Compound, Space group, System, Method, Remark, Result, experimental value
ZnO, "F-43m, #216", -, DFT-PBEsol, -, calculated electronic band gap 0.6 eV, band gap 3.27 eV (zinc blende)
YInCl2, -, "sheet, two layers, turned 180°, Cl over In", PBE+D3(BJ), doubtful, electron work function 4.6 eV, -
LiAgF, "P2/m, #10", (1+1) SL, SCAN, -, average DOS within approximately ±0.4 eV of the Fermi level 0.087 states/eV per atom, -
VSnSe2S2, P-3m1, 4 + 4 superlattice, PBE+D3(BJ), -, ΔHf -0.5 eV atom⁻¹, -
Ga2SeS, -, "sheet, two layers, parallel, Se over S", DFT (LDA), doubtful, valence band maximum below the vacuum level 6.1 eV, -
InGaS2, -, 2D form, r2SCAN+D3(BJ), -, lattice constant a 3.711 Å; mean nearest-neighbor separation 2.429 Å; distance between the outermost atomic planes 4.900 Å, -
MnFeCo6, "Pmm2, #25", (2+2) SL, DFT-PBE, doubtful, average volume per atom 11 Å³/atom, -
InGaSSe, -, "sheet, two layers, parallel, Se over a hollow", PBE+D3(BJ), doubtful, electron affinity (EA) 4.9 eV, -
GaSe, -, "sheet, two layers, turned 180°, Se over a hollow", DFT-r2SCAN, -, electron affinity (EA) 3.8 eV, -
KNaAu2, "P4/mmm, #123", -, DFT-PBE, -, ΔHf -0.3 eV atom⁻¹, -
TiWV2O8, P2, 1 + 1 superlattice, HSEsol, -, maximum local spin moment 1.842 μ_B, -
MoTeSe, "R3m, #160", -, r2SCAN+rVV10, -, reciprocal of the direction-averaged inverse hole effective mass 0.973 m_e, -
GaAlSb2, "R3m, #160", -, DFT-PBE, -, ΔHf -0.2 eV atom⁻¹, -
ThBi3, Pm-3m, -, DFT-PBEsol, -, average volume per atom 29 Å³/atom, -
WSSe, -, "2D form, bilayer, parallel stacking, S above a hollow site", DFT-PBE, -, calculated direct band gap 1.103 eV, -
HfTiGe2Si2, "F222, #22", (1+1) SL, revPBE, -, average volume per atom 17 Å³/atom, -
Cs2Ta2Se3S3, "P3m1, #156", (1+1) SL, PBE0, -, calculated electronic band gap 1.6 eV, -
MoSSe, -, 2D form, PBE+D3(BJ), -, ΔHf -0.7 eV atom⁻¹, -
Cs2MgCdBr6, "P-6m2, #187", (2+2) SL, DFT-PBEsol, doubtful, reciprocal of the direction-averaged inverse hole effective mass 1.187 m_e, -
Fe2CoNiB4, "Pmm2, #25", (1+1) SL, DFT-PBEsol, -, magnetic moment 0.2 μ_B/atom, -
InGa2AlP4, "Pm, #6", -, PBEsol+D3(BJ), -, effective mass of electrons 0.16 m_e, -
cubic perovskite SrZrO3, -, -, DFT-PBE, -, average volume per atom 15 Å³/atom, SrZrO3 (Pnma): volume 13.79 Å³/atom (diffraction)
NaNbO3, Amm2, -, SevenNet-0+D3(BJ) (machine-learned potential), -, average volume per atom 13 Å³/atom, NaNbO3 (Pbcm): volume 11.88 Å³/atom (diffraction)
PtAgCu2, P4/mmm, -, DFT (LDA), -, average DOS within approximately ±0.4 eV of the Fermi level 0.310 states/eV per atom, -
PbBr2, -, "2D form, bilayer, parallel stacking, Br above subsurface Br", DFT-r2SCAN, -, valence band maximum below the vacuum level 7.2 eV, -
PdCuInBi, "P3m1, #156", -, DFT-r2SCAN, -, ΔHf -0.2 eV atom⁻¹, -
TaTiNb2C2, "P3m1, #156", (2+2) SL, DFT-PBE, -, average DOS within approximately ±0.4 eV of the Fermi level 0.592 states/eV per atom, -
Co3Ag, P63/mmc, -, DFT-PBEsol, -, maximum local spin moment 1.808 μ_B, -
fcc Ni, -, -, DFT-PBEsol, -, average DOS within approximately ±0.4 eV of the Fermi level 1.561 states/eV per atom; spin polarization near EF -69.76 %; maximum local spin moment 0.673 μ_B, "ordered moment 0.62 μB (for Ni, neutron scattering)"
ZrCl, -, "2D form, bilayer, one layer rotated by 180°, Cl directly above Zr", DFT (LDA), doubtful, average DOS within approximately ±0.2 eV of the Fermi level 0.251 states/eV per atom, -
MoGeSi, "I4mm, #107", -, DFT (LDA), -, theoretical density 7.851 g/cm^3; mean nearest-neighbor separation 2.604 Å; lattice constant a 3.231 Å; c lattice constant 7.970 Å; avg. distance from Mo to its 10 NNs 2.640 Å, -
Bi2Te3, -, "2D form, 2L, θ = 180°, Te aligned over a deeper Te atom", MACE-MPA-0+D3(BJ) (machine-learned potential), -, interlayer binding energy Eb of the two sheets 0.464 J m-2, -